First-principles data

| Crystal | Symmetry | System | Functional | Remark | Result | observed |
|---|---|---|---|---|---|---|
| SnFe₈Zr₃ | R3m | - | r2SCAN | - | volume per atom 14.8 Å³ per atom | - |
| Li2Cu3 | P-1 | - | PBEsol | - | volume per atom 13.0 Å³ per atom | - |
| Ta2NbC2 | C2/c | - | r2SCAN | - | rigidity modulus 142 GPa; elastic modulus (E) 359 GPa | - |
| NbMoAl6 | P4/mmm | - | r2SCAN | - | net spin moment 0.00 Bohr magnetons per atom | - |
| In₂CuPS₂ | I4̄m2 | - | r²SCAN+rVV10, Reuss's bound at 300 K | - | bulk modulus in the Reuss approximation at room temperature using r²SCAN with van der Waals corrections 71.5 GPa | - |
| TaTiO₄ | I4₁md | - | r²SCAN+U | - | site magnetic moment (max.) 0.68 Bohr magnetons; μ0M 0.00 T; energetic preference for ferromagnetism over the lowest-lying alternative ordering -2 meV per magnetic atom | - |
| barium boride | Pm3̄m | - | r²SCAN+rVV10 | - | rigidity modulus 141 GPa; elastic modulus (E) 323 GPa | Young's modulus 385 GPa (CaB6 type) |
| β-trisilicon tetranitride | P6₃/m | - | HSE06 with spin-orbit coupling | - | computed E_gap 5.78 eV | Si3N4 (Fd-3m): band gap 5.05 eV |
| In2Si2O7 | C2/m | - | r²SCAN with independent particles and HSE06's gap, where absorption reaches 1 per μm | by direct transitions alone, 0.21 eV above the indirect gap | optical absorption edge taken at α = 1 μm⁻¹ 4.93 eV | - |
| digallium pentatelluride | C2/m | (201̄)-oriented surface | r²SCAN+rVV10 | - | surface formation energy 0.15 J m⁻² | - |
| VAg₆F₁₂ | R3̄ | - | r2SCAN | the magnetic order is undecided | site magnetic moment (max.) 0.43 Bohr magnetons; μ0M 0.04 T; magnitude of the spin polarization at the Fermi level 98 % | - |
| calcium metagermanate wollastonite | - | - | r2SCAN | - | enthalpy of formation -2.51 eV atom⁻¹ | formation enthalpy -1285.3 kJ/mol, or -2.6642 eV/atom (triclinic, 298 K) |